At the PBEsol+D3 level, Ba3AlO in Pm-3m, no. 221 shows a V/N of 31 Å³/atom. According to GGA-PBEsol, CaPdNiAl5 in Imm2, no. 44 has a V/N of 17 Å³/atom. According to MACE-MPA-0 (machine-learned potential), cadmium(II) oxide in P63/mmc, no. 194 has a V/N of 16 Å³/atom. In experiments on CdO (Fm-3m), the volume is 12.94 Å³/atom (diffraction). At the r²SCAN+rVV10 level, La4PtNi3 in Pmm2, no. 25 shows a V/N of 23 Å³/atom. According to PET-OMAD-S (machine-learned potential), Cd4ZnSTe4 in R3m, no. 160 has a V/N of 31 Å³/atom. According to MACE-MPA-0 (machine-learned potential), HfZrCu6 in R-3, no. 148 has a V/N of 15 Å³/atom. At the GGA-PBEsol level, TaCuPt6 in P4/mmm shows a V/N of 15 Å³/atom. At the r²SCAN level, WIrO4 in Cmmm, no. 65 shows a V/N of 11 Å³/atom. According to GGA-PBEsol, InGa2As3 in C2 has a V/N of 24 Å³/atom. At the r²SCAN level, Ag2Zn2TeO6 in C2/m, no. 12 shows a V/N of 14 Å³/atom. At the MACE-MPA-0 (machine-learned potential) level, Zr5Fe4Rh in P4/mmm shows a V/N of 16 Å³/atom. At the GGA-PBEsol level, Ta2MoAl8Ni in P3m1, no. 156 shows a V/N of 15 Å³/atom. According to GGA-PBEsol, AgCu2Zn3 in P4/mmm has a V/N of 13 Å³/atom. According to r²SCAN+rVV10, FePt3Ga in C2/c, no. 15 has a V/N of 14 Å³/atom. At the r²SCAN level, Hf2NiSi2 in C2/m, no. 12 shows a V/N of 15 Å³/atom. According to GGA-PBEsol, SrIn5 in Cmmm, no. 65 has a V/N of 27 Å³/atom.